First-principles data

## Pd2Ni3 (C2/m), (001) surface, 5.5 Å film
PBEsol results
calculated band gap: 0.00 eV

## wurtzite indium monoantimonide(112̄0) surface, d_slab = 11.7 Å
PBE+D3 results
surface energy: 0.45 J/m2

## CuPt-ordered In2AsSb (R3m), Ge substituting for Sb, 1 in 7
PBEsol results
D(E) averaged from about 0.4 eV below to about 0.4 eV above EF: 0.141 states/eV per atom

## cubic SrTiO3 (Pm-3m), neutral Ti vacancy, 40-atom cell, from the pure elements
MACE-MPA-0 (machine-learned potential) results
defect formation energy: 14.62 eV

## Sn₃Se₅S (R3)
LDA results
calculated band gap: 0.33 eV
experimental value: Sn3Se5S (alloy, P-3m1): optical gap = 1.41 eV (300 K, piezoreflectance)

## YScInN3 (I4mm), (110) surface, 4.7 Å film
r²SCAN results
average nearest-neighbor distance: 2.220 Å
slab thickness d between the centres of the outermost atoms: 2.456 Å
minimum atomic pair distance r_min: 2.086 Å

## GaInO₃(0001) surface (R3̄), d_slab = 4.7 Å
PBE+D4 results
remark: doubtful: it includes the strain energy of another functional's geometry
surface energy: 1.49 J/m2

## zincblende SiGe(110) surface, 3.9-Å-thick slab passivated with hydrogen
HSEsol results
calculated band gap: 2.85 eV
experimental value: Si0.5Ge0.5 (alloy, amorphous): optical gap = 1.43 eV (film, hydrogenated a-Si,Ge:H, about 50 at.% Ge, magnetron sputtered, Tauc plot)

## β-Si3N4 (P63/m), C substituting for N (site 2 of 2), 1 in 24
PBE results
unit-cell parameter a: 7.703 Å
lattice parameter c: 2.921 Å
avg. dopant–NN distance (3 neighbors): 1.818 Å
per-atom volume change ΔV/V0: 0.956 %

## TiTaCo₆ (P4/mmm), Hf incorporated on the Ta sublattice (Hf_{Ta}), 1 out of 4
LDA results
D(E) averaged from about 0.4 eV below to about 0.4 eV above EF: 1.222 states/eV per atom

## Cs₂NaSbCl₆ (P4/mmm)
PBEsol results
unit-cell parameter a: 7.588 Å
lattice parameter c: 5.336 Å
calculated density: 3.369 g/cm3
average nearest-neighbor distance: 2.852 Å
average distance from Na to its 6 nearest neighbors: 2.740 Å

## CuIn₄(110) surface (Ccce), d_slab = 8.2 Å
r2SCAN+rVV10 results
calculated band gap: 0.00 eV

## Na₂CeYSe₄(010) surface (C2/m), d_slab = 4.2 Å
r²SCAN results
remark: doubtful: it includes the strain energy of another functional's geometry
surface energy: 0.61 J/m2

## InI (indium monoiodide) (Cmcm), 2D form, 1 ML
r²SCAN results
conduction band minimum below the vacuum level: 2.48 eV

## InGaS₂ (R3m), 2D form, 2-layer-thick film
HSE06@PBE results
calculated Eg (direct): 2.303 eV

## Na₆SnWO₈ (P2)
PBEsol results
unit-cell parameter a: 5.451 Å
lattice parameter b: 6.601 Å
lattice parameter c: 5.783 Å